We ran r2SCAN meta-GGA on K₂SbOF₅ (#11) and found that its bulk modulus K is 29 GPa.

When Cu(BF₄)F₂ (#12) is calculated with r2SCAN+rVV10, the magnetic moment is 0.00 μB/atom.

When Sr₄ThO₂(O₂)₄ (#87) is calculated with r2SCAN meta-GGA, the ρ_calc is 5.82 g/cm³, the energy above the convex hull of competing phases is 176 meV per atom and the E_coh is 5.11 eV per atom.

We ran r2SCAN meta-GGA on Sr2BeAs2 (Pmmn) and found that its electronic contribution to the dielectric constant from r2SCAN is 8.51.

When Pd₈AuZn₂ (#12) is calculated with r2SCAN meta-GGA, the shear modulus of elasticity is 47 GPa and the modulus of elasticity is 129 GPa.

We ran r2SCAN+rVV10 on Na₃InGa₂O₆ (#12) and found that its formation energy per atom is -2.02 eV per atom.

When Ti₈P₉ (#12) is calculated with r2SCAN meta-GGA, the magnetic moment is 0.00 μB/atom.

When Ba₃PS (#156) is calculated with r2SCAN+rVV10, the shear modulus of elasticity is 9 GPa and the modulus of elasticity is 24 GPa.

When the (001) surface of Ba₂Sr₃O(O₂)₄ (#139) is calculated with r2SCAN meta-GGA (remark: perhaps lowered by a distortion), the γ_surf is 0.41 J/m².

When Rh₂CuAuZn₂Ge (#44) is calculated with r2SCAN meta-GGA, the shear modulus of elasticity is 36 GPa and the modulus of elasticity is 102 GPa.

We ran r2SCAN meta-GGA on the (10-10) surface of HfZrN2 (P63/mmc) and found that its work function φ is 3.12 eV.

We ran r2SCAN meta-GGA on Pt₄ZnGa₄Si₃ (#215) and found that its magnetic moment is 0.00 μB/atom.

When Ce₂ThO₆ (#71) is calculated with r2SCAN meta-GGA, the magnetic moment is 0.00 μB/atom.

When Nb₇Pd₄Pt₁₂Au₄ (#12) is calculated with r2SCAN meta-GGA, the formation energy per atom is -0.60 eV per atom.

When the (210) surface of RhIr₃Si₂ (#115) is calculated with r2SCAN meta-GGA, the work function φ is 5.06 eV.

When alpha-Gd₂S₃ is calculated with r2SCAN meta-GGA, the volume per atom is 22.3 Å^3/atom. In experiments on Gd2S3 (Pnma), the volume is 22.06 Å³/atom (293 K, diffraction).

When LiInSeS (P-3m1) is calculated with r2SCAN+rVV10, the magnetic moment is 0.00 μB/atom.

When Sn₂TeSe (#26) is calculated with r2SCAN meta-GGA, the calculated energy gap is 0.81 eV.

When MnPd₁₅S₁₆ (#82) is calculated with r2SCAN meta-GGA, the formation energy per atom is -0.49 eV per atom.

When KNb₃O₈ (#63) is calculated with HSE06 hybrid DFT, the volume per atom is 15.2 Å^3/atom. Experimentally, it has a volume of 14.91 Å³/atom (diffraction).

We ran a hybrid's calculation of manganese's light (HSE06 ΔSCF on r2SCAN+U's structure, scaled to measurement) on Ca₁₂Hf₅GeO₂₄ (#2) and found that its E_em(Mn²⁺) is 1.59 eV.

We ran r2SCAN meta-GGA on MoNi₁₀B₃ (#225) and found that its volume per atom is 9.9 Å^3/atom.

When CuAl₂O₃(OH) (#14) is calculated with the RPA on parting layers (on PBEsol's orbitals, with r2SCAN+D4's spacing and relaxation), the RPA exfoliation energy is 80.1 meV Å⁻².

We ran r2SCAN meta-GGA on MgHfTaN3 (R3m) and found that its volume per atom is 11.0 Å^3/atom.

We ran r2SCAN+rVV10 on KScTe₂ (#227) and found that its volume per atom is 31.7 Å^3/atom.

We ran r2SCAN meta-GGA on BiAsO4 (I41/amd) and found that its conduction-band effective mass is 1.35 m_0.

We ran r2SCAN meta-GGA on Mn₂Co₂Ni₂SnGe (#38) and found that its ρ_calc is 8.60 g/cm³, its energy above the convex hull of competing phases is 79 meV per atom, its E_coh is 4.23 eV per atom and its total DOS at the Fermi energy is 0.30 per eV per atom.

We ran DFT (PBEsol) on Cs₂Zr₉Ru₁₂Al₅Sn₂ (#115) and found that its ρ_calc is 7.54 g/cm³, its energy above the convex hull of competing phases is 87 meV per atom and its total DOS at the Fermi energy is 0.59 per eV per atom.

When the (20-25) surface of Ca2Pd6Si (R-3m) is calculated with DFT-LDA, the γ_surf is 1.72 J/m².

We ran r2SCAN+rVV10 on Ba₃Al₃As₅ (#167) and found that its shear modulus of elasticity is 20 GPa and its modulus of elasticity is 52 GPa.

When InSbS₄ (#10) is calculated with r2SCAN+rVV10, the formation energy per atom is -0.40 eV per atom.

We ran HSE06 hybrid DFT on NaV₂Mo₂O₈(AsO₄) (#2) and found that its calculated energy gap is 2.68 eV.